Calculated properties

Crystal  Space group  measured  Method  Remark  Result
rhombohedral ZnGeN2  R3m  ZnGeN2 (Pna21): highest zone-centre phonon = 785.9 cm⁻¹ (single crystal, polarized micro-Raman)  PBE+D3(BJ)  without LO-TO splitting  highest-frequency Γ mode without LO–TO splitting 742 cm-1
tetragonal Co3RhFe4  P4/mmm  -  revPBE  -  near-Fermi-level density of states (DOS, window half-width ≈ 0.2 eV) 0.784 states/eV per atom; spin polarisation near the Fermi level -61.31 %; highest spin moment of any atom 2.871 μ_B